First-principles data

We ran BSE on r²SCAN on aphthitalite (K1.5Na0.5SO4) and found that its X-ray linear dichroism (XLD) at the sulfur K edge is 0.53 Mb and its energy of the first S K-edge peak below the conduction band minimum (BSE) is 2.5 eV.
We ran r²SCAN on full-Heusler Co2HfGa and found that its total solar absorptance of a smooth, flat surface is 51 %, its T_vis (daylight, 10 nm thick film) is 25 %, its −ε′/ε″ (532 nm) is 0.00 and its reflectance (532 nm) is 44 %.
We ran HSE06 on SnGeS3 [P21/c] and found that its theoretical Eg (direct) is 2.34 eV. Experiment gives SnGeS3 (P21/c) a band gap of 2.23 eV.
We ran r²SCAN+DMFT at 600 K with no U on the anions and a fixed double counting, paramagnetic, from the conductivity under 0.5 eV on monoclinic La2Fe2Si2N [C2/m] and found that its effective plasma frequency ωp from the DMFT optical spectral weight below 0.5 eV is 3.03 eV.
When triclinic Nb2Te9 [P-1] (temperature: 300, mass of: Nb, mass: 180.9) is calculated with Boltzmann equation in r²SCAN+rVV10, with Nb's mass set to 180.9, the κl,avg (300 K, BTE, r2SCAN, mass of one element modified) is 0.80 W m⁻¹ K⁻¹, the phonon thermal conductivity κph in the highest-κ direction at room temperature, from the Boltzmann equation with r2SCAN and a modified mass for one element is 1.68 W m⁻¹ K⁻¹, the minimum over directions of the lattice thermal conductivity κl at room temperature from r2SCAN Boltzmann transport with mass substitution on one element is 0.27 W m⁻¹ K⁻¹, the ratio of maximum to minimum directional lattice thermal conductivity at room temperature from the Boltzmann transport equation with r2SCAN and an altered atomic mass for one element is 6.12, the orientationally averaged lattice thermal conductivity κl at room temperature with monoisotopic elements and mass substitution on one species (Peierls–Boltzmann equation, r2SCAN) is 0.81 W m⁻¹ K⁻¹ and the r²SCAN BTE mode-averaged phonon linewidth normalized by frequency at room temperature with mass substitution on one element is 1.99 %.
We ran derived from HSE06, and from the Bethe-Salpeter equation (on r²SCAN's bands, from G0W0's gap), with any spin-orbit correction on rhombohedral MgZrO3 [R-3] (gap: G0W0) and found that its lowest bright exciton energy (incl. any SOC shift) is 5.95 eV.
We ran r²SCAN+U on MgTa2O6 [Pc] and found that its κL along a at room temperature (BTE, r2SCAN+U) is 5.12 W m⁻¹ K⁻¹, its b-axis κL at room temperature from the phonon BTE with r2SCAN+U is 7.08 W m⁻¹ K⁻¹, its c-axis lattice thermal conductivity at room temperature from the Boltzmann transport equation with r2SCAN+U is 8.54 W m⁻¹ K⁻¹, its largest eigenvalue of κ_lat (r2SCAN+U, phonon BTE, T = 300 K) is 8.57 W m⁻¹ K⁻¹, its Λ50 (r2SCAN+U phonon BTE, 300 K) is 43.9 nm and its average lattice thermal conductivity of the isotopically pure crystal at room temperature (BTE, r2SCAN+U) is 6.90 W m⁻¹ K⁻¹.
We ran HSE06 on PbDy2Te4 [P2/m] (remark: 4f levels left out) and found that its theoretical Eg (direct) is 1.74 eV and its bandgap calculated with spin–orbit coupling (SOC) is 1.32 eV.
When Ca2Tl2N [P-3m1] is calculated with rev-vdW-DF2, the volume per atom is 23.4 A^3/atom.
When Cs3BAsP [Cc] is calculated with r²SCAN, the volume per atom is 38.5 A^3/atom.
We ran r²SCAN on monoclinic SrP2 [P21/c] and found that its elastic shear modulus is 27 GPa and its Young's modulus E is 67 GPa.
When orthorhombic Y2AuTe [Cmcm] is calculated with HSE06, the κ-weighted median phonon MFP (HSE06, BTE, 300 K) is 14.5 nm, the HSE06-BTE ratio of four-phonon to total scattering for heat-conducting modes at room temperature is 10.7 % and the increase in lattice thermal conductivity on isotopic purification at room temperature (HSE06) is 1.02 %.
We ran r²SCAN+U, with HSE06's ε∞ on triclinic CrVMoO7 [P-1] and found that its highest Γ-point phonon frequency including LO–TO splitting is 1041 cm⁻¹.
When hexagonal DyFe4B [P6/mmm] is calculated with r²SCAN+DMFT at 600 K with a fixed double counting, the paramagnetic PF (DMFT, 600 K) is 0.0 μW/(cm K²).
When orthorhombic V4SiN3(010) surface [Cmcm] is calculated with r²SCAN, the surface energy γ is 1.33 J/m^2.
When Zn2WO4 [C2/c] is calculated with r²SCAN+U, the bulk modulus K is 92 GPa.
We ran r²SCAN+rVV10 on monoclinic Sc3AsTe(101) surface [P21/m] and found that its surface energy γ is 1.01 J/m^2.
When orthorhombic K3TaO4 [Fmm2] is calculated with r²SCAN, the r2SCAN-BTE κl ∥ a at room temperature is 1.07 W m⁻¹ K⁻¹, the lattice contribution to the thermal conductivity along b at room temperature (Boltzmann transport, r2SCAN meta-GGA) is 1.58 W m⁻¹ K⁻¹, the lattice thermal conductivity along [001] at room temperature obtained by solving the BTE with r2SCAN force constants is 0.89 W m⁻¹ K⁻¹, the phonon mean free path at 50% cumulative lattice thermal conductivity at room temperature (BTE, r2SCAN) is 5.6 nm, the isotropic average of the lattice thermal conductivity tensor at room temperature without isotopic disorder (phonon Boltzmann equation, r2SCAN meta-GGA) is 1.18 W m⁻¹ K⁻¹ and the four-phonon scattering fraction for heat-carrying modes at room temperature from the Boltzmann transport equation with r2SCAN is 21.5 %.
When tetragonal BaTe3 [P-421m] (start: r²SCAN) is calculated with GW (G0W0 from r²SCAN), the theoretical band-gap energy is 1.74 eV.
When cubic Ca3CdTe4 [P-43m] is calculated with r²SCAN, of the electrons alone, at long wavelengths, the birefringence δ is 0.000 and the refractive index is 2.144.
When monoclinic TiW4 [C2/m] is calculated with r²SCAN, the volume per atom is 15.9 A^3/atom.
We ran r²SCAN on tetragonal Ho2ZnSb4(113) surface [P-4m2] and found that its WF is 4.35 eV.
When orthorhombic RbIn3O5(101) surface [Pnma] is calculated with r²SCAN, the ionization potential (IP) is 4.71 eV.
We ran GGA-PBEsol on CaF2-type NiSi2 and found that its E_form is -0.45 eV/atom. Experiment gives it a formation enthalpy of -94.2 kJ/mol (298 K).